DFT results

sinoite (Si2N2O), -4.5% biaxial strain in the (010) plane
functional: PBEsol
me*: 0.47 m₀

tetragonal ZrSiO in P4/nmm
functional: MACE-MPA-0 (machine-learned potential)
V/N: 13.3 Å³ per atom

triclinic YInGeSiO7 in P1, +2% biaxial strain in the (001) plane, other dimensions held
functional: PBEsol
computed minimum direct band gap: 2.688 eV

orthorhombic CoCu2Al3 in Fmm2
functional: SevenNet-l3i5 (machine-learned potential)
V/N: 13.4 Å³ per atom

rhombohedral Li2TaNbO6 in R3, -1.5% biaxial strain in the (0001) plane, other dimensions held
functional: PBEsol
hole effective mass (harmonic mean over directions): 1.716 m₀
strain-induced change in total energy: 5.935 meV atom⁻¹
mean biaxial stress (tension positive): -5.308 GPa

1T-SnSe2 in P-3m1, +2.4% biaxial strain in the (0001) plane
functional: r2SCAN+rVV10
V/N: 27.0 Å³ per atom
measured: unstrained SnSe2 (P-3m1): volume 25.64 Å³/atom (diffraction)

tetragonal BaCaHfTiO6 in I-4
functional: WC
computed minimum direct band gap: 2.833 eV

orthorhombic KSbCrO3 in Imm2
functional: MACE-MPA-0 (machine-learned potential)
remark: doubtful: it relaxed to a cell whose proportions differ from the given one's by over 8%
V/N: 15.4 Å³ per atom

alpha-cristobalite SiO2 in P41212
functional: non-SCC DFTB (tight binding)
energy difference ΔE with respect to the C2/c phase: 2.98 meV atom⁻¹

hexagonal FeSb in P63/mmc
functional: PBEsol
lattice constant a: 3.950 Å
c-axis length: 4.947 Å
crystallographic density Dx: 8.825 g/cm³
average nearest-neighbour interatomic distance: 2.534 Å
measured: a = 4.072, c = 5.14 Å (NiAs type), density 8.05 g/cm³ (hexagonal, X-ray diffraction)

tetragonal GdTiGe in I4/mmm, -2% biaxial strain in the (001) plane
functional: r²SCAN
net magnetization: 2.98 μB per atom
measured: unstrained GdTiGe (I4/mmm): saturation moment per atom 2.333 μB (polycrystal, 10 K, saturation magnetisation)

CuZnSn2O6 in R3, at 8 GPa
functional: MACE-MPA-0 (machine-learned potential)
V/N: 11.3 Å³ per atom

cubic antiperovskite Cu3PdN, +3% biaxial strain in the (110) plane
functional: PBEsol
V/N: 11.6 Å³ per atom

rhombohedral In2Al2BN5 in R3m
functional: vdW-DF-cx
hole effective mass (harmonic mean over directions): 0.477 m₀

orthorhombic SrCaRu2O6 in Imm2
functional: vdW-DF-C09
net magnetization: 0.35 μB per atom

Sn6C5 in C2/m
functional: PBEsol
lattice constant a: 5.909 Å
b-axis length: 10.07 Å
c-axis length: 5.913 Å
crystallographic density Dx: 7.790 g/cm³
average nearest-neighbour interatomic distance: 2.345 Å
angle β between the conventional lattice vectors a and c: 110.6 degrees

tetragonal SrSnO2 in P4mm
functional: PBEsol
V/N: 16.9 Å³ per atom

rhombohedral Mn3FeGe4 in R3, at 4 GPa
functional: PBEsol
net magnetization: 0.87 μB per atom

tetragonal BaO in P4/nmm, on the lattice of PbO
functional: r2SCAN+D3(BJ)
computed bandgap: 2.88 eV
measured: unstrained BaO (rocksalt, Fm-3m): band gap 4.0 eV

monoclinic Co3Ni5Si3Ge in Pm, +1.12% shear strain between [001] and [100]
functional: LDA
density of states within about 0.4 eV of the Fermi energy: 0.601 states/eV per atom
strain-induced change in total energy: 0.288 meV atom⁻¹
shear stress τ: 0.805 GPa

tetragonal Ti2SiN4 in I-42d
functional: WC
computed minimum direct band gap: 1.182 eV

monoclinic Mg3GeO4 in Cm, -1.5% biaxial strain in the (010) plane
functional: rev-vdW-DF2
lattice constant a: 4.220 Å
b-axis length: 4.253 Å
c-axis length: 9.651 Å
crystallographic density Dx: 4.096 g/cm³
average nearest-neighbour interatomic distance: 2.010 Å
minimum first-shell distance around Ge: 1.902 Å

rhombohedral LaYAl2O6 in R32, +2.4% biaxial strain in the (0001) plane, other dimensions held
functional: PBEsol
computed bandgap: 4.45 eV

tetragonal BaCaSn2O6 in P4/mmm, on the lattice of SrCaSn2O6
functional: PBE
average nearest-neighbour interatomic distance: 2.198 Å
mean distance between the barium site and the 12 closest atoms: 2.935 Å

TaIrCo2 in P4/mmm, at 10 GPa
functional: PBEsol
density of states within about 0.2 eV of the Fermi energy: 0.777 states/eV per atom
avg. Fermi velocity vF: 3.246 10⁵ m/s

HfZr2Nb2N5 in R3m, -0.5% uniaxial strain along [0001]
functional: MACE-MPA-0 (machine-learned potential)
V/N: 11.6 Å³ per atom

vacancy-ordered double perovskite Cs2TiCl6
functional: r2SCANh
computed bandgap: 3.41 eV
measured: Cs2TiCl6 (Fm-3m): optical gap 2.54 eV (film, optical absorption onset)

orthorhombic ordered Sn0.5Si0.5O2 in Pmma
functional: PET-OMAD-S (machine-learned potential)
V/N: 22.2 Å³ per atom

hexagonal SnP in P-6m2
functional: PBE+D3(BJ)
density of states within about 0.2 eV of the Fermi energy: 0.386 states/eV per atom
avg. Fermi velocity vF: 10.61 10⁵ m/s
energy difference ΔE with respect to the I4mm phase: 181.8 meV atom⁻¹

orthorhombic HfTi2TaSi4 in Pmmm
functional: optB86b-vdW
density of states within about 0.2 eV of the Fermi energy: 0.568 states/eV per atom

RuCoSi2 in P21
functional: SevenNet-l3i5 (machine-learned potential)
Voigt–Reuss–Hill shear modulus: 68.94 GPa
Hill-averaged Young's modulus: 184.8 GPa

orthorhombic Pb3Zr2TiO9 in Amm2, -4.5% biaxial strain in the (100) plane, other dimensions held
functional: r2SCAN0
remark: doubtful: the step to a band edge, which was taken from another method's bands, may not hold here
computed bandgap: 5.00 eV